AgCu2PSe4 (space group I-42m) by r²SCAN+rVV10 → ρ_calc 5.64 g/cc, energy above the convex hull of competing phases 5 meV atom⁻¹, crystal binding energy relative to isolated atoms 3.40 eV atom⁻¹
AsF48Ga7Ti8 (space group P-1) by r²SCAN+U → calculated electronic band gap 1.9 eV
BaCu2O2 (space group I41/amd), (001) surface by DFT-PBEsol → E_surf 0.7 J/m²
Rh3Cu2Sb (space group P-62m), (10-10) surface by r²SCAN+rVV10 → electron work function 4.5 eV
ZnInGaO4 (space group R3m), (11-20) surface by the study of adsorption in HSE06+D4 (starting from r²SCAN's structures) → ΔE_ads(CO) at the HSE06-D4 level -1.22 eV
SrCa(CO3)2 (space group Pmc21) by G₀W₀@r²SCAN → quasi-particle gap from single-shot GW 8.37 eV
nitronium tetranitratoaurate (Au(NO2)(NO3)4) (space group P21/c), (10-1) facet by r²SCAN+rVV10 → E_surf 0.2 J/m²
Mg16N24NbTa7 (space group Pm) by r²SCANh → net spin moment 0.0 μ_B/atom
AlCo3Fe2 (space group P-3m1) by DFT-r2SCAN → modulus of rigidity 123 GPa, modulus of elasticity 308 GPa
AgInTe4Zn2 (space group I-42m) by the study of doping limits (r²SCAN, against HSE06's band edges) → EC − EF at the n-type doping limit 0.391 eV, p-type Fermi-level pinning energy above the valence-band maximum 0.22 eV
H4N2O3 (space group P-421m) by r²SCAN+rVV10 → volume 8 Å3/atom [experiment: H4N2O3 (P42): volume 8.65 Å³/atom (123 K, diffraction)]
ClF3Ge (space group Cmc21) by r²SCAN+rVV10 → net spin moment 0.0 μ_B/atom